First-principles data

We ran DFT-PBEsol on a neutral Co monovacancy in rhombohedral Co3IrZr2 (R-3m) (24-atom cell) and found that its mean outward displacement of first-shell atoms from the defect site is 0.005 angstrom and its largest atomic shift in the host crystal is 0.059 angstrom. In the lab, Ir2CeB2C (I4/mmm) shows a volume of 12.79 Å³/atom (diffraction). We ran DFT (r2SCAN) on tetragonal Ir2CeB2C (I4/mmm) and found that its average volume per atom is 12.7 Å3/atom. We ran DFT (LDA) on Cd2Zn3SSe4 (R3m) and found that its calculated max. energy gap near E_F is 0.557 eV and its calculated ε(lowest unoccupied) − ε(highest occupied) is 0.557 eV. As measured, undoped AlAs (F-43m) has a band gap of 2.16 eV (298 K). We ran DFT (r2SCAN) on a substitutional Ge impurity at the As site in tetragonal AlAs (P4_2/mnm) (1 in 16) and found that its calculated max. energy gap near E_F is 1.481 eV and its calculated ε(lowest unoccupied) − ε(highest occupied) is 0.000 eV. When rhombohedral LaRbSe2 (11-20) (R-3m) (13.2 Å film) is calculated with optB88-vdW (remark: doubtful: it includes the strain energy of another functional's geometry), the surface formation energy is 0.70 J/m2. We ran r2SCAN+SOC on a substitutional Ni impurity at the Si site (10-fold site) in orthorhombic Ir3RuSi2 (Pmc2_1) (25% Ni) and found that its density of states N(E) averaged over approximately E_F ± 0.4 eV is 0.741 states/eV per atom. When a neutral Ba monovacancy in orthorhombic Hg2Ba (Imma) (24-atom cell) is calculated with HSE03, the density of states N(E) averaged over approximately E_F ± 0.4 eV is 0.709 states/eV per atom. We ran DFT (r2SCAN) on cubic RhRb3H6 (1 1 0) (Fm-3m) (6.1 Å film) and found that its EA is 0.90 eV. We ran hybrid DFT (HSE06) on monoclinic SnAg2Pd3 (0 0 1) (P2/m) (13.9 Å film) and found that its WF is 4.56 eV. We ran DFT (r2SCAN) on a neutral Li vacancy in LiF2H (P63/mmc) (32-atom cell) and found that its calculated max. energy gap near E_F is 9.105 eV and its calculated ε(lowest unoccupied) − ε(highest occupied) is 0.000 eV. We ran r2SCAN+rVV10 on orthorhombic SnNiCuAg (0 1 0) (Ama2) (8.9 Å film) and found that its WF is 4.48 eV. When monoclinic MnZr10Sb5 (C2) is calculated with EV93, the density of states N(E) averaged over approximately E_F ± 0.4 eV is 0.837 states/eV per atom, the spin polarisation of the electronic states near the Fermi level is -0.81 % and the largest atomic spin magnetic moment is 3.007 Bohr magnetons.